Compound; Symmetry; System; Method; Calculated bandgap [eV]; observed
Ge2SSe; Pmc21, no. 26; free-standing 2D crystal, 3-layer-thick film; HSE06@PBE; 1.6; bulk Ge2SSe (alloy, Pnma): band gap = 1.38 eV (polarised absorption and photoreflectance)
Ga2TeSe; R3m; sheet, 3 layers; r2SCAN+D3(BJ); 0.9; GaTe0.5Se0.5 (alloy, monoclinic, C2/m): band gap = 1.8 eV (nanostructure, photoluminescence)
AlAs; -; (10-10)-cut slab, thickness ≈ 14 Å, P substituted for the outermost As; PBE+D3(BJ); 1.6; -
AlIn2As3; Imm2, no. 44; (010) surface plane, film thickness 18.9 Å; HSE06@PBE; 1.4; -